{"formula": "Al2 As1 Sb1", "sg": "No. 115", "case": "1/1 superlattice", "xc": "DFT-PBE", "volume [Å³/atom]": 26.7}
{"formula": "Ag2CuAuPd2Sn2", "sg": "Pm", "case": "2 + 2 superlattice", "xc": "AM05", "volume [Å³/atom]": 16.7}
{"formula": "magnesium germanium arsenide (MgGeAs2)", "sg": "No. 122", "xc": "MACE-MPA-0 (machine-learned potential)", "volume [Å³/atom]": 25.6}
{"formula": "Fe4Sb2TeSe", "sg": "P-6m2", "case": "1 + 1 superlattice", "xc": "DFT-PBEsol", "volume [Å³/atom]": 16.3}
{"formula": "Mo1 S2 Se2 W1", "sg": "No. 187", "case": "2/2 superlattice", "xc": "r²SCAN+rVV10", "volume [Å³/atom]": 19.3}
{"formula": "zircon-type BTaO4", "xc": "DFT-PBEsol", "volume [Å³/atom]": 8.8, "lab value": "volume 8.82 Å³/atom (diffraction)"}
{"formula": "Ce1 Cu2 La1 Sn2", "sg": "No. 187", "case": "2/2 superlattice", "xc": "SevenNet-0 (machine-learned potential)", "volume [Å³/atom]": 24.1}
{"formula": "C2 Cd1 O6 Zn1", "sg": "No. 155", "case": "2/2 superlattice", "xc": "DFT-PBEsol", "volume [Å³/atom]": 10.4}
{"formula": "Si2 Ta1 Y1", "sg": "No. 26", "xc": "MACE-MPA-0 (machine-learned potential)", "volume [Å³/atom]": 18.0}
{"formula": "Ga1 Se1 Te1 Tl1", "sg": "No. 160", "xc": "PBE+D3(BJ)", "volume [Å³/atom]": 30.0}
{"formula": "Ge1 Ti1 Zr1", "sg": "No. 63", "xc": "DFT-r2SCAN", "volume [Å³/atom]": 18.4}
{"formula": "Al1 As1 Ga1 P1", "sg": "No. 25", "case": "3/3 superlattice", "xc": "DFT-PBEsol", "volume [Å³/atom]": 21.5}
{"formula": "In2PSb", "sg": "P-4m2", "xc": "PBEsol+D3", "volume [Å³/atom]": 29.6}
{"formula": "RuCoZnSi", "sg": "F-43m", "xc": "DFT-PBEsol", "volume [Å³/atom]": 11.8}
{"formula": "Br4 Cl1 Cs2 I1 Sn2", "sg": "No. 123", "case": "1/1 superlattice", "xc": "DFT-PBEsol", "volume [Å³/atom]": 39.1}
{"formula": "Ag1 Cu1 In5 Sn1", "sg": "No. 99", "case": "2/2 superlattice", "xc": "DFT-PBEsol", "volume [Å³/atom]": 21.9}
{"formula": "Co4 Cu2 Ni1 Pt1", "sg": "No. 10", "case": "2/2 superlattice", "xc": "DFT-PBEsol", "volume [Å³/atom]": 11.4}
{"formula": "Ta1 W3", "sg": "No. 166", "xc": "PET-OMAD-S (machine-learned potential)", "volume [Å³/atom]": 16.1}
{"formula": "Al1 Bi1 Ti2", "sg": "No. 51", "xc": "PET-OMat-S (machine-learned potential)", "volume [Å³/atom]": 19.2}
{"formula": "Cd1 Hg1 Se1 Te1", "sg": "No. 25", "xc": "Stillinger-Weber (force field)", "volume [Å³/atom]": 30.8}
{"formula": "matlockite-type BaFI", "sg": "P4/nmm", "xc": "DFT-r2SCAN", "volume [Å³/atom]": 29.4, "lab value": "volume 28.74 Å³/atom (diffraction)"}
{"formula": "Ir1 Mo2 Nb2 Pt1 W2", "sg": "No. 1", "case": "4/4 superlattice", "xc": "DFT-r2SCAN", "volume [Å³/atom]": 16.0}
{"formula": "C1 Hf1 O1 Ti1", "sg": "No. 160", "xc": "DFT-PBEsol", "volume [Å³/atom]": 10.9}
{"formula": "PdNiSi2", "sg": "Pmmn", "xc": "SevenNet-l3i5 (machine-learned potential)", "remark": "doubtful: it relaxed to a cell whose proportions differ from the given one's by over 8%", "volume [Å³/atom]": 13.0}